Simulation summary

NbFe2In in Fm-3m, (110) surface, 4.3 Å film by HISS → highest spin moment of any atom 3.289 Bohr magnetons
Rb2FeSe2O6 in R-3m by r2SCAN meta-GGA → highest spin moment of any atom 3.599 Bohr magnetons
NaTi2Cl6 in P-31m, neutral O at an interstitial site, 27-atom host supercell by DFT (PBEsol) (remark: doubtful: two programs disagree under PBEsol) → highest spin moment of any atom 1.125 Bohr magnetons
YScTi2O7 in C2, N-on-O substitution (site 3 of 4), 14.3% N-doped by r2SCAN meta-GGA (remark: doubtful) → highest spin moment of any atom 0.566 Bohr magnetons
KCeSe4 in P4/nbm by HSE06 hybrid DFT → highest spin moment of any atom 0.959 Bohr magnetons
ZnVO3 in Cmcm by PBEsol+SOC → highest spin moment of any atom 0.992 Bohr magnetons, magnitude of the largest atomic orbital magnetic moment 0.024 Bohr magnetons
Fe2PtNi2 in P4mm by DFT (PBEsol) → highest spin moment of any atom 2.695 Bohr magnetons
VSe2, sheet by DFT-LDA (remark: doubtful: the moment doesn't fit the electron count, so bands are partly filled on this k-mesh) → highest spin moment of any atom 1.021 Bohr magnetons
CoO in P6_3mc by r2SCAN meta-GGA (remark: not the ground state) → highest spin moment of any atom 2.565 Bohr magnetons [experimental value: CoO (Fm-3m): ordered moment = 3.864 μB (for Co, 100 K, neutron powder diffraction)]
MgInF5 in C2/c, neutral vacant F site (site 1 of 3), 28-atom host supercell by PBEsol+D3 (remark: doubtful: differences from other cells or methods may come from unequal k-meshes, smearings or other settings) → highest spin moment of any atom 0.469 Bohr magnetons
SiSTe in P-1, Al-on-Si substitution, substitution level 1/12 by r²SCAN+D3(BJ) → highest spin moment of any atom 0.186 Bohr magnetons
AgCu2MnSe4 in I-42m by HSE12 → highest spin moment of any atom 3.903 Bohr magnetons
orthorhombic CuGeO3, two-dimensional structure, 2-layer-thick film by LDA+U (remark: not the ground state) → highest spin moment of any atom 0.657 Bohr magnetons
MgVO3 in Cmcm by DFT-LDA → highest spin moment of any atom 1.102 Bohr magnetons
SrCrMn2F8 (100) surface in Cmmm, 3.5 Å slab by HSEsol (remark: not the ground state) → highest spin moment of any atom 4.415 Bohr magnetons
CsTiTe2 in C2/c by BEEF-vdW → highest spin moment of any atom 0.891 Bohr magnetons
Sr2RhCuO6, (100) slab, about 10 Å thick, with nitrogen in place of the outermost oxygen by HSE06 hybrid DFT → highest spin moment of any atom 1.349 Bohr magnetons
Cs2IrClBr5 in I4mm by HSE12 → highest spin moment of any atom 0.770 Bohr magnetons
Cs2NiCl5 (100) surface in I4mm, 14.4 Å slab by DFT (PBEsol) → highest spin moment of any atom 0.653 Bohr magnetons
BaCuO6I in P312 by optB88-vdW → highest spin moment of any atom 0.865 Bohr magnetons
Ba2RuO2Se2 in C2/m by r2SCAN meta-GGA → highest spin moment of any atom 1.247 Bohr magnetons
fergusonite YTaO4 in C2/c, C-on-O substitution (3-fold site), 12.5% C-doped by HSE06 hybrid DFT (remark: doubtful: two programs disagree under PBEsol) → highest spin moment of any atom 1.071 Bohr magnetons
NpSeO5 in P2_1/m, two-dimensional structure, 2-layer-thick film by EV93 → highest spin moment of any atom 1.132 Bohr magnetons
InCrS3, two-dimensional structure by DFT (PBEsol) → highest spin moment of any atom 2.729 Bohr magnetons